DFT results

Calculations on Cu3TmI6 (P-31m) with r2SCANh (remark: 4f moments left out) yield a net magnetic moment μ of 0.00 μB per atom. With DD-r2SCANH with spin-orbit coupling, we obtain for InAsO4 (Pbcn) a computed bandgap of 4.78 eV. With r²SCAN, we obtain for Zr9In3N10 (R-3m) an elongation of the equilibrium crystal habit of 1, an equilibrium morphology flatness of 4.68, a fraction of the Wulff shape covered by the predominant {hkl} family of 72 %, an area-weighted mean surface energy from the Wulff construction of 0.68 J m⁻², an energy of formation of a 5 nm nanocrystal of -1.493 eV/atom and a sphericity of the Wulff shape of 0.62. Calculations on Ag2CuPS4 (P-42m) with HSE06 yield a computed bandgap of 1.08 eV. With r²SCAN, we obtain for an ordered In0.75Al0.25As(1 0 0) slab (Amm2) a specific surface energy of 0.61 J m⁻². Calculations on a SnCdAg2Se2S2(0 1 1) slab (C2) with r2SCAN+rVV10 yield a specific surface energy of 0.46 J m⁻². With r²SCAN, we obtain for Mo2NbRuIn17O36 (P1) a volume of 12.3 A^3/atom. Calculations on Ga3Cu12Ni (Im-3m) with r²SCAN yield a net magnetic moment μ of 0.00 μB per atom. Calculations on BiAl3Au2 (P-3m1) with r²SCAN yield a rigidity modulus of 23 GPa and a Young's modulus of elasticity of 62 GPa. Calculations on BeZnGe2N4 (I-4) with r²SCAN yield an elongation of the equilibrium crystal habit of 1.05, an equilibrium morphology flatness of 1, a fraction of the Wulff shape covered by the predominant {hkl} family of 62 %, an area-weighted mean surface energy from the Wulff construction of 2.14 J m⁻², an energy of formation of a 5 nm nanocrystal of -0.333 eV/atom and a sphericity of the Wulff shape of 0.92. Calculations on NiFeTiZrSb2 (I212121) with HSE06 yield a computed E_g^dir of 1.46 eV and a computed band-gap energy (incl. SOC) of 0.95 eV. With r2SCAN+U, we obtain for CrMn2SbO6 (P21) a ΔH_f of -2.00 eV/atom. With GGA-PBEsol, we obtain for a Re2WTi(2 2 1) slab (Fm-3m) a specific surface energy of 3.72 J m⁻². Calculations on SnBeAs2 (Pna21) with r2SCAN+rVV10 yield a net magnetic moment μ of 0.00 μB per atom. With the study of doping limits (r2SCAN, against HSE06's band edges), we obtain for 2H-SiC (P63mc) a p-type pinning level E_pin − E_VBM of -0.79 eV, an n-type doping limit below the conduction band minimum of -1.14 eV and a larger of the n-type and p-type doping limits of -0.79 eV. With r2SCAN+U, we obtain for V2O5 (P41) a D_calc of 3.03 g/cm^3 and an E_compound − E_competing phases of 23 meV atom⁻¹. Experimentally, V2O5 (orthorhombic, Pmmn) has a density of 3.371 g/cm³ (293 K, calculated from X-ray cell). Calculations on Ge3Nb14N12 (P-6m2) with GGA-PBEsol yield a net magnetic moment μ of 0.00 μB per atom. Calculations on TeO2 (P2/c) with HSE06 yield a computed E_g^dir of 3.77 eV. Experiment gives TeO2 (alpha-TeO2 (paratellurite), P41212) a smallest direct gap of 3.79 eV (powder, diffuse reflectance spectroscopy). Calculations on Na2CuCr2O8 (P-1) with r2SCAN+U+rVV10 yield a volume of 12.7 A^3/atom. Calculations on CuNiMn2S4 (I-42m) with HSE06 yield a computed E_g^dir of 0.55 eV. With r²SCAN, we obtain for a WTl2O4(2 0 -1) slab (C2) (remark: perhaps lowered by a distortion) a specific surface energy of 0.20 J m⁻². With r²SCAN, we obtain for Sc5AsS6 (P1) a ΔH_f of -2.06 eV/atom. Calculations on Co15Zn8YS32 (R-3m) with HSE06 yield a computed bandgap of 1.61 eV. With r2SCAN+rVV10, we obtain for B1 LaS a computed bandgap of 0.00 eV. Measurements on it find a band gap of 0 eV (a metal, no gap).